Crystal & Symmetry & System & Theory & Result & measured \\
\hline
Rb$_{2}$HfF$_{6}$ & P$\bar{3}$m1, #164 & - & r²SCAN+rVV10 & mass per unit volume 5.17 g cm⁻³; signed distance to the hull of all other phases (positive above) 6 meV per atom; cohesive energy of the solid 5.26 eV atom⁻¹ & - \\
Lu$_{3}$ZnC & Pm$\bar{3}$m, #221 & - & DFT (PBEsol) & maximum atomic magnetic moment μ$_{max}$ 0.18 Bohr magnetons; magnetisation μ$_{0M}$ 0.11 T; spin polarization ratio at the Fermi energy (absolute value) 52 % & - \\
Ti$_{2}$RuSn & Fm$\bar{3}$m, #225 & - & DFT (PBE) & ΔE$_{f}$ -0.23 eV atom⁻¹ & - \\
In(SH)S & Pmn2$_{1}$, #31 & - & r2SCAN meta-GGA & signed distance to the hull of all other phases (positive above) 18 meV per atom & - \\
NaReO$_{4}$ & I4$_{1}$/a, #88 & - & r2SCAN meta-GGA & mass per unit volume 5.49 g cm⁻³; signed distance to the hull of all other phases (positive above) -191 meV per atom; cohesive energy of the solid 5.31 eV atom⁻¹ & density = 5.24 g/cm³ \\
Hf$_{3}$Rh$_{3}$Ge$_{2}$As & P$\bar{6}$2m, #189 & - & r2SCAN meta-GGA & ΔE$_{f}$ -0.94 eV atom⁻¹ & - \\
SrHgI & P4/nmm, #129 & - & r²SCAN+rVV10, from the optical spectrum & intraband plasma frequency 3.43 eV & - \\
CuNa$_{3}$OTe & I4mm & - & r2SCAN meta-GGA & average volume per atom 23.8 Å³/atom & - \\
Li$_{3}$GaN$_{2}$ & Ia$\bar{3}$, #206 & - & HSE06 hybrid DFT & ΔE$_{f}$ -0.58 eV atom⁻¹ & - \\
BiSbS$_{2}$I$_{2}$ & P2$_{1}$/m, #11 & - & r²SCAN+rVV10 & ΔE$_{f}$ -0.44 eV atom⁻¹ & - \\
rock salt BaS & Fm$\bar{3}$m, #225 & - & HSE06 hybrid DFT & theoretical bandgap energy 3.12 eV & band gap = 3.81 eV (NaCl type, single crystal, 2 K, indirect, X conduction band to Gamma valence band) \\
CaMgPd$_{2}$ & Fm$\bar{3}$m, #225 & wavelength: 633, thickness: 10 & DFT (PBEsol) & plasma energy (minimum over polarisation directions) 6.31 eV; ratio of the two largest principal plasma energies (smaller/larger) 1; optical reflectance for 633 nm light 66 %; plasmonic figure of merit −ε′/ε″ at 633 nm 1.00; CIE L* 81; a* (+ red, − green) 2 & - \\
ordered Sr$_{0.75}$Ca$_{0.25}$ & P6$_{3}$/mmc, #194 & - & r2SCAN meta-GGA & mass per unit volume 2.36 g cm⁻³; cohesive energy of the solid 1.85 eV atom⁻¹ & - \\
PtZnSi & F-43m & - & r2SCAN meta-GGA & mass per unit volume 9.80 g cm⁻³; signed distance to the hull of all other phases (positive above) 58 meV per atom; cohesive energy of the solid 4.41 eV atom⁻¹; total DOS at the Fermi energy 0.37 per eV per atom & - \\
Na$_{3}$PO$_{4}$ & Cmcm, #63 & - & r²SCAN+rVV10 & theoretical bandgap energy 4.46 eV & - \\
PtO & P4$_{2}$/mmc, #131 & compare: mixture & RPBE against the same mixture & energy above the competing-phase mixture (RPBE) 153 meV per atom & - \\
Cs$_{2}$Ni$_{3}$As$_{3}$ & P$\bar{6}$m2, #187 & - & r²SCAN+rVV10 & ΔE$_{f}$ -0.42 eV atom⁻¹ & - \\
SrAlSi2 & P-3m1 & - & r2SCAN meta-GGA & theoretical bandgap energy 0.00 eV & - \\
ilmenite-type AgBiO$_{3}$ & - & - & r2SCAN meta-GGA & average volume per atom 14.7 Å³/atom & volume = 14.81 Å³/atom (diffraction) \\
Li$_{2}$BiSeBr$_{3}$ & R3m, #160 & - & r2SCAN meta-GGA & effective mass of electrons 0.38 mₑ & - \\
alpha-P3N5 & C2/c & - & r2SCAN meta-GGA & largest principal value of the r2SCAN BTE lattice thermal conductivity tensor at 300 K 12.53 W/(m K); phonon mean free path at which the normalized cumulative κ$_{L}$ reaches 0.5 (BTE with r2SCAN, T = 300 K) 8.6 nm; isotopically pure average lattice thermal conductivity at 300 K (r2SCAN, BTE) 8.93 W/(m K); r2SCAN BTE 4ph share of heat-carrying phonon scattering at T = 300 K 25 % & - \\
Th$_{2}$Si & I4/mcm, #140 & - & r2SCAN meta-GGA & net spin moment 0.00 μB/atom & - \\
ZnBr3Cl & Pmma & - & r²SCAN+rVV10 & net spin moment 0.00 μB/atom & - \\
KIrSeS & P3m1, #156 & temperature: 300 & Boltzmann equation in PBEsol & average lattice thermal conductivity at 300 K from the Boltzmann transport equation (PBEsol) 11.16 W/(m K) & - \\
LiF & P6$_{3}$/mmc, #194 & - & r2SCAN meta-GGA & high-frequency dielectric constant 1.86; lowest optical phonon frequency 248 cm⁻¹; highest optical phonon frequency for q → 0 including the nonanalytic term 681 cm⁻¹; 1/ε$_{∞}$ − 1/ε_0 0.371 & LiF (Fm-3m): electronic permittivity = 1.92 \\
L-SbOF & Pnma & - & r2SCAN meta-GGA & average volume per atom 16.9 Å³/atom & volume = 16.62 Å³/atom (diffraction) \\
Pb$_{2}$GeS$_{4}$ & Ibam, #72 & - & r2SCAN meta-GGA & average volume per atom 30.4 Å³/atom & Pb2GeS4 (P21/c): volume = 25.22 Å³/atom (diffraction) \\
Ba(SCN)2 & C2/c & - & r2SCAN meta-GGA & mass per unit volume 2.75 g cm⁻³; signed distance to the hull of all other phases (positive above) 135 meV per atom; cohesive energy of the solid 5.27 eV atom⁻¹ & - \\
KCo$_{2}$P$_{2}$ & I4/mmm, #139 & - & r2SCAN meta-GGA & bulk resistivity at room temperature 17.7 μΩ·cm & - \\
NaTaO$_{3}$ & R3c, #161 & - & r2SCAN meta-GGA & high-frequency dielectric constant 4.63 & - \\
GaSeCl & Pnnm, #58 & - & r²SCAN+rVV10 & net spin moment 0.00 μB/atom & - \\
CaAlAcO4 & I4mm & - & PBEsol, quasi-harmonic to first order & direction-averaged linear CTE at 300 K from PBEsol 10.6 ppm/K; PBEsol mean coefficient of linear thermal expansion (CLTE) between 300 and 1000 K 11.9 ppm/K; Grüneisen γ (PBEsol, 300 K) 1.83 & - \\